Simulation summary

orthorhombic Sr3ZrHfTiO9 (Amm2), under 3 GPa | rev-vdW-DF2 | volume 13.3 A^3/atom
orthorhombic KNaTaNbO6 (Pmmm), -2.4% equibiaxial strain in (100) | HSE06@PBE | theoretical band gap Eg 3.79 eV
trigonal SiGe (P3m1), +0.75% equibiaxial strain in (0001) | Tersoff (force field) (remark: without LO-TO splitting) | highest-frequency Γ mode without LO–TO splitting 500 1/cm [expt.: Si0.5Ge0.5 (diamond-type random alloy, Fd-3m): highest zone-centre phonon 490 cm⁻¹ (film, 300 K, Raman scattering)]
orthorhombic TlAlZr2O6 (Amm2) | SevenNet-0 (machine-learned potential) | formation energy from the elements -2.61 eV/atom
tetragonal Zn3SeTe2 (I-4m2), +2.4% [001] uniaxial strain | LDA | theoretical band gap Eg 0.82 eV
CoAgGaSb (Pmn21) | PBE | formation energy from the elements 0.07 eV/atom
PtIrAlAs (Pmn21) | MACE-MPA-0 (machine-learned potential) | minimum optical phonon frequency ω_min at the Γ point (imaginary modes negative) 58.15 1/cm
monoclinic ScInSn2Al2O8 (Pm), under 3 GPa | PBEsol | theoretical smallest direct gap 1.434 eV
Li2ZnSnS4 (I-4) | optB88-vdW | average electron effective mass 0.36 m_e
orthorhombic Li3GeC2 (Imm2) | PBE | theoretical smallest direct gap 1.169 eV
In4TeSeS2, sheet, +2% uniaxial strain in its plane, at right angles to a shortest lattice vector | r2SCAN | hole conductivity effective mass (directional harmonic mean) 0.287 m_e | strain energy 2.220 meV/atom | σ2D (uniaxial, tensile positive) 1.026 N/m
tetragonal TiSi2C3 (I-4m2) | r2SCAN | incompressibility 203 GPa
orthorhombic HfTi3Si8 (C222), +2% equibiaxial strain in (001) | PBEsol (remark: doubtful) | strain energy 12.16 meV/atom
trigonal PdReSe4 (P3m1), under 1.5 GPa | rev-vdW-DF2 | D(E) averaged from about 0.2 eV below to about 0.2 eV above EF 0.675 states/eV per atom | spin polarization near EF 58.22 % | largest on-site spin moment 0.794 μB
trigonal Te (P3221) | revPBE+D3(BJ) | single-crystal elastic constant C44 58.21 GPa | Poisson's ratio from the Hill-averaged bulk and shear moduli 0.220 | polycrystalline longitudinal sound velocity 3.412 km s⁻¹ | vt (polycrystal) 2.045 km s⁻¹ | Debye temperature from elastic constants 213.0 K [expt.: C44 30.94 GPa (single crystal), Poisson's ratio 0.33 (hexagonal), longitudinal speed of sound 2610 m/s (hexagonal, 293 K), transverse speed of sound 1.41 km/s (polycrystal, 98% dense, ultrasonic pulse-echo), Debye temperature 153 K (low-temperature value)]
rhombohedral Li2Co3VO8 (R-3m) | PBE | volumetric mass density 4.674 g/cm3 | ⟨dNN⟩ 1.912 Å | a 5.779 Å | unit-cell parameter c 13.62 Å | average V-site bond length (6 nearest neighbors) 1.909 Å